Simulation summary

Crystal & Symmetry & Case & expt. & Theory & Remark & Result \\
\hline
ordered Cs0.5Rb0.5Au & No. 123 & - & - & PET-OMat-S (machine-learned potential) & - & Voigt–Reuss–Hill shear modulus 6.85 GPa; Hill-averaged Young's modulus 17.06 GPa; elastic constant C11 21.18 GPa; elastic constant C12 6.22 GPa; elastic constant C13 6.51 GPa; elastic constant C33 19.90 GPa \\
gallium monophosphide (GaP) & - & - & shear modulus 56.5 GPa, Young's modulus 142 GPa, C11 140.5 GPa (quoted from Yogurtcu et al. 1981), C12 65.2 GPa (zinc blende), C44 70.33 GPa (single crystal, 300 K), Poisson's ratio 0.307 (zincblende) & GGA-PBE & - & Voigt–Reuss–Hill shear modulus 49.08 GPa; Hill-averaged Young's modulus 122.0 GPa; elastic constant C11 125.1 GPa; elastic constant C12 55.86 GPa; elastic constant C44 61.99 GPa; polycrystalline Poisson's ratio ν (Hill average) 0.242 \\
CdZnS2 & P-4m2 & on the lattice of CdZnSe2 & - & Stillinger-Weber (force field) & - & Voigt–Reuss–Hill shear modulus 36.22 GPa; Hill-averaged Young's modulus 88.31 GPa; elastic constant C11 106.8 GPa; elastic constant C12 20.14 GPa; elastic constant C13 32.40 GPa; elastic constant C33 88.44 GPa \\
CaIn2SbP & No. 186 & - & - & SevenNet-0 (machine-learned potential) & - & Voigt–Reuss–Hill shear modulus 13.81 GPa; Hill-averaged Young's modulus 37.04 GPa; elastic constant C11 62.40 GPa; elastic constant C12 30.84 GPa; elastic constant C13 27.77 GPa; elastic constant C33 54.03 GPa \\
dicopper sulfide (Cu2S) & No. 225 & - & - & PBE+D4 & - & Voigt–Reuss–Hill shear modulus 19.61 GPa; Hill-averaged Young's modulus 55.58 GPa; elastic constant C11 126.7 GPa; elastic constant C12 104.8 GPa; elastic constant C44 29.02 GPa \\
VSiC2 & No. 156 & - & - & PET-MAD-S 1.6 (machine-learned potential) & - & Voigt–Reuss–Hill shear modulus 106.4 GPa; Hill-averaged Young's modulus 273.3 GPa; elastic constant C11 374.9 GPa; elastic constant C12 111.0 GPa; elastic constant C13 134.6 GPa; elastic constant C33 394.7 GPa \\
A-type yttrium sesquioxide & - & - & Y2O3 (Ia-3): shear modulus 65 GPa; Y2O3 (cubic, Ia-3): Young's modulus 165 GPa (ceramic) & PET-OMat-S (machine-learned potential) & - & Voigt–Reuss–Hill shear modulus 40.54 GPa; Hill-averaged Young's modulus 111.0 GPa; elastic constant C11 242.3 GPa; elastic constant C12 138.9 GPa; elastic constant C13 98.13 GPa; elastic constant C33 163.3 GPa \\
ordered In0.75Ga0.25S & No. 8 & - & - & PET-OMAD-S+D3(BJ) (machine-learned potential) & - & Voigt–Reuss–Hill shear modulus 20.11 GPa; Hill-averaged Young's modulus 51.34 GPa \\
marcasite-type RuAs2 & Pnnm & - & - & PET-MAD-S 1.6 (machine-learned potential) & - & Voigt–Reuss–Hill shear modulus 116.1 GPa; Hill-averaged Young's modulus 275.0 GPa \\
VGe2Sb & No. 160 & - & - & PET-OMAD-S (machine-learned potential) & - & Voigt–Reuss–Hill shear modulus 24.38 GPa; Hill-averaged Young's modulus 66.33 GPa; elastic constant C11 112.0 GPa; elastic constant C12 53.21 GPa; elastic constant C13 69.88 GPa; elastic constant C33 102.8 GPa \\
MnHgS2 & No. 115 & - & - & GGA-PBE & not the ground state & Voigt–Reuss–Hill shear modulus 15.93 GPa; Hill-averaged Young's modulus 43.63 GPa; elastic constant C11 83.07 GPa; elastic constant C12 36.11 GPa; elastic constant C13 49.10 GPa; elastic constant C33 66.42 GPa \\
ordered Mg0.2Zn0.8O & No. 160 & - & - & MACE-MPA-0 (machine-learned potential) & - & Voigt–Reuss–Hill shear modulus 43.23 GPa; Hill-averaged Young's modulus 116.5 GPa; elastic constant C11 202.6 GPa; elastic constant C12 97.62 GPa; elastic constant C13 81.88 GPa; elastic constant C33 214.8 GPa \\